Computed values

When the (1 0 1) surface plane of tetragonal Mg4ZrAg5 (P4/mmm, no. 123) (12.4 Å film) is calculated with HSE12s, the calculated bandgap is 0.00 eV. We ran GGA-PBEsol on monoclinic palladium sulfate (PdSO4) (C2/c, no. 15) and found that its cell parameter a is 7.285 Å, its lattice parameter b is 6.415 Å and its cell length c is 7.584 Å. In the lab, PdSO4 (C2/c) shows a = 7.84, b = 5.18, c = 7.91 Å (on the paper's own axes). When a neutral vacancy on the hafnium sublattice in trigonal VHfTaC3 (P3m1, no. 156) (24-atom cell, from the pure elements) is calculated with GGA-PBEsol, the E_f is 6.80 eV. We ran r²SCAN on a silicon-for-phosphorus substitution (site 5 of 6) in orthorhombic ordered Ga0.375Al0.625P (Amm2, no. 38) (1 in 16) (remark: doubtful) and found that its net magnetic moment of the simulation cell (spin only) is 0.333 μB and its largest atomic spin magnetic moment is 0.077 μB. When delafossite PdCoO2 is calculated with AM05, the near-Fermi-level density of states (DOS, window half-width ≈ 0.4 eV) is 0.334 states/eV per atom. We ran r²SCAN on a nitrogen-for-oxygen substitution in trigonal LaIrSbO6 (P312, no. 149) (1 in 18) (remark: doubtful: the reference from which the result counts may be unsound) and found that its ΔE_sub is 3.20 eV. We ran optB88-vdW on the (1 0 0) surface plane of tetragonal RhPtNi2 (I-4m2, no. 119) (3.6 Å film) and found that its magnetization M is 0.67 μB/atom. We ran DD-r2SCANH on triclinic Zn3P2O8 (P-1, no. 2) and found that its strong optical absorption onset E_onset at 10 μm⁻¹ is 9.024 eV, its reflectance R at λ = 589 nm is 5.374 %, its RI at 589 nm is 1.604, its k (589 nm) is 0.000, its RI at 193 nm is 1.712 and its k (193 nm) is 0.000. We ran r²SCAN on a neutral vacancy on the strontium sublattice (8-fold site) in triclinic Sr8In2P (P-1, no. 2) (33-atom cell) and found that its near-Fermi-level density of states (DOS, window half-width ≈ 0.4 eV) is 0.804 states/eV per atom. When a silver-for-vanadium substitution in rutile vanadium dioxide (P4_2/mnm, no. 136) (1 in 8) is calculated with GGA-PBEsol, the near-Fermi-level density of states (DOS, window half-width ≈ 0.4 eV) is 0.482 states/eV per atom, the near-EF spin polarization is 51.89 %, the net magnetic moment of the simulation cell (spin only) is 3.998 μB and the largest atomic spin magnetic moment is 0.623 μB. When a neutral Bi vacancy (site 1 of 2) in InBi4Te7 (P-3m1) (36-atom cell) is calculated with HISS (remark: doubtful: the average over energy may be far from the value at the Fermi level itself, and can even change the other way), the near-Fermi-level density of states (DOS, window half-width ≈ 0.4 eV) is 0.096 states/eV per atom. When Sc substituting for Ti in half-Heusler TiRhSb (F-43m) (1 in 8) is calculated with r²SCAN, the cell parameter a is 6.128 Å, the mean dopant-site bond length (CN = 4) is 2.717 Å and the relative variation of the volume per atom is 1.148 %. When Pd substituting for Lu in M-type LuTaO4 (C2/c) (1 in 4) is calculated with HSE, the cell parameter a is 6.848 Å, the lattice parameter b is 10.95 Å, the cell length c is 4.982 Å, the mean dopant-site bond length (CN = 8) is 2.388 Å and the relative variation of the volume per atom is -0.355 %. When the (1 0 0) surface plane of tetragonal dicobalt boride (Co2B) (I4/mcm, no. 140) (7.4 Å film) is calculated with r²SCAN, the calculated bandgap is 0.00 eV. Experimentally, bulk Co2B (I4/mcm) has a band gap of 0 eV (a metal, no gap). When a cobalt-for-nickel substitution in cubic ordered Hf0.5Ti0.5Ni2 (F-43m, no. 216) (1 in 16) is calculated with BEEF-vdW, the near-Fermi-level density of states (DOS, window half-width ≈ 0.4 eV) is 1.211 states/eV per atom. We ran r²SCAN on a neutral vacancy on the carbon sublattice (site 2 of 2) in hexagonal Nb2CN (P-6m2, no. 187) (48-atom cell) and found that its near-Fermi-level density of states (DOS, window half-width ≈ 0.4 eV) is 0.428 states/eV per atom.